DFT results

- Zr₃P₂S₃ in No. 189, -1.5% axial strain in the [0001] direction: PET-OMAD-S (machine-learned potential) V/N 19 Å^3/atom
- magnesium oxide (MgO): PW91 V/N 10 Å^3/atom; vs expt.: volume = 9.34 Å³/atom (296 K, diffraction)
- Sb₂GaP₂As in No. 156: GGA-PBEsol V/N 27 Å^3/atom
- Sc₂PBr₂Cl in No. 47, (010) biaxial strain, ε = +2%: GGA-PBE V/N 26 Å^3/atom
- rutile germanium dioxide: PET-OMat-S (machine-learned potential) V/N 10 Å^3/atom; vs expt.: volume = 9.26 Å³/atom (diffraction)
- Zn₅Ca in No. 216: GGA-PBE V/N 18 Å^3/atom
- Ge₅Si₉ in No. 160, +0.75% axial strain in the [0001] direction: GFN1-xTB (tight binding) V/N 23 Å^3/atom
- In₂Zn₃S₆ in No. 156, (0001) biaxial strain, ε = +1.2%: PBE+D3 V/N 22 Å^3/atom; vs expt.: unstrained In2Zn3S6 (P3m1): volume = 22.29 Å³/atom (diffraction)
- ZrMo2O8 in P-3m1, +0.75% biaxial strain in the (0001) plane: PBE+D3(BJ) V/N 16 Å^3/atom; vs expt.: unstrained ZrMo2O8 (C2/c): volume = 13.00 Å³/atom (diffraction)
- t-lanthanum niobate, (001) biaxial strain, ε = +0.5%: r2SCAN meta-GGA V/N 14 Å^3/atom; vs expt.: unstrained LaNbO4 (C2/c): volume = 13.95 Å³/atom (diffraction)
- Fe₅Mn in No. 10, (010) biaxial strain, ε = +0.5%: MEAM (force field) V/N 12 Å^3/atom
- WTaCN in No. 25: GGA-PBE V/N 11 Å^3/atom
- NiNbGe₂Si₂ in No. 5: r2SCAN meta-GGA V/N 15 Å^3/atom
- WIn₂O₆ in No. 136: PET-MAD-S 1.6 (machine-learned potential) V/N 12 Å^3/atom
- ordered LiAgSnSb₁.₅As₀.₅ in No. 42: PET-OMat-S (machine-learned potential) V/N 27 Å^3/atom
- ordered Hf₀.₅Ti₀.₅O₂ in No. 59: MACE-MPA-0 (machine-learned potential) V/N 11 Å^3/atom
- GeTi₃O₈ in No. 71: WC V/N 10 Å^3/atom
- indium arsenide (InAs), +1.5% axial strain in the [111] direction: PET-OMat-S+D3(BJ) (machine-learned potential) V/N 29 Å^3/atom; vs expt.: unstrained InAs (F-43m): volume = 27.79 Å³/atom (diffraction)
- rutile-type ZrO2 in P42/mnm: rigid-ion Morse (force field) V/N 13 Å^3/atom; vs expt.: ZrO2 (P21/c): volume = 11.73 Å³/atom (298 K, diffraction)
- Al₂InSb₃ in No. 156: PBEsol+D3 V/N 31 Å^3/atom
- Co3Sn2S2 in R-3m, spins ferromagnetic: GGA-PBEsol V/N 15 Å^3/atom; vs expt.: Co3Sn2S2 (R-3m): volume = 15.54 Å³/atom (diffraction)
- Mo₄TaTi in No. 10, (001) biaxial strain, ε = +0.75%: DFT-LDA V/N 16 Å^3/atom
- α-zirconium monosilicide, (001) biaxial strain, ε = +3%: PET-OMat-S (machine-learned potential) V/N 19 Å^3/atom; vs expt.: unstrained ZrSi (Pnma): volume = 17.41 Å³/atom (diffraction)
- WHfC₂ in No. 25: GGA-PBE V/N 12 Å^3/atom